NaFeF3 (space group Cmcm) / r²SCAN+U / average volume per atom 11.7 Å3/atom [expt.: volume 11.95 Å³/atom (300 K, diffraction)]
Al3MnNi4 (space group Im-3m) / r²SCAN / average volume per atom 11.9 Å3/atom
Ge2InLa2 (space group P4/mbm) / r²SCAN / average volume per atom 26.6 Å3/atom
SrCo4(TeO3)4Cl2 (space group C2/c) / r²SCAN+U+rVV10 / average volume per atom 15.9 Å3/atom
La2SnTe (space group I41/amd) / r²SCAN / average volume per atom 35.3 Å3/atom
Fe7Ni5 (space group Cmmm) / r²SCAN / average volume per atom 11.4 Å3/atom
Cu3S2Tl (space group C2/m) / r²SCAN / average volume per atom 18.0 Å3/atom
O6Sc3Ti (space group R3) / r²SCAN / average volume per atom 11.4 Å3/atom
Al2IrO6 (space group P42/mnm) / r²SCAN / average volume per atom 9.5 Å3/atom
Ho3O6Sc (space group Ia-3) / r²SCAN+rVV10 / average volume per atom 13.8 Å3/atom
antiperovskite CFe3Sn / r²SCAN / average volume per atom 12.1 Å3/atom
Y2GaSn (space group P21/m) / r²SCAN / average volume per atom 25.7 Å3/atom
FeIr4 (space group I4/m) / r²SCAN / average volume per atom 13.8 Å3/atom
NbZn6 (space group Fm-3m) / r²SCAN / average volume per atom 16.8 Å3/atom
Cu4GaNi15 (space group P4/mmm) / r²SCAN / average volume per atom 10.8 Å3/atom
V6IrSi (space group Pm-3) / r²SCAN / average volume per atom 13.1 Å3/atom
CFK2O3Rb (space group C2) / r²SCAN / average volume per atom 16.9 Å3/atom
kesterite-type Cu2SiTe4Zn / r²SCAN+rVV10 / average volume per atom 26.2 Å3/atom
GdCuO2 (space group R-3m) / r²SCAN+U / average volume per atom 16.1 Å3/atom
Li2PdCl4 (space group Cmce) / r²SCAN / average volume per atom 19.8 Å3/atom
BaGe4Rh2S6 (space group Pbca) / r²SCAN+rVV10 / average volume per atom 19.8 Å3/atom [expt.: volume 19.70 Å³/atom (293 K, diffraction)]
yavapaiite-type BaO8P2Zr / r²SCAN+rVV10 / average volume per atom 14.7 Å3/atom
kesterite Ag2GeS4Zn (space group I-4) / HSE06 / average volume per atom 21.8 Å3/atom
orthorhombic AlNbTi2 / r²SCAN / average volume per atom 16.8 Å3/atom
Ag2Al3La (space group P6/mmm) / r²SCAN / average volume per atom 19.9 Å3/atom
O4PdSm2 (space group P21/c) / r²SCANh / average volume per atom 13.8 Å3/atom
Ga2Sc3Zn (space group P-3m1) / r²SCAN / average volume per atom 18.5 Å3/atom
Al5Si (space group Cmmm) / r²SCAN / average volume per atom 15.5 Å3/atom
CaP3Rh5 (space group Cmcm) / r²SCAN / average volume per atom 15.6 Å3/atom
C2CrLiO6 (space group R-3) / r²SCAN / average volume per atom 9.0 Å3/atom
AlNaO4Ti (space group Pmc21) / r²SCAN / average volume per atom 9.7 Å3/atom
AlFe (space group P4/mmm) / r²SCAN / average volume per atom 12.8 Å3/atom [expt.: AlFe (Pm-3m): volume 12.32 Å³/atom (diffraction)]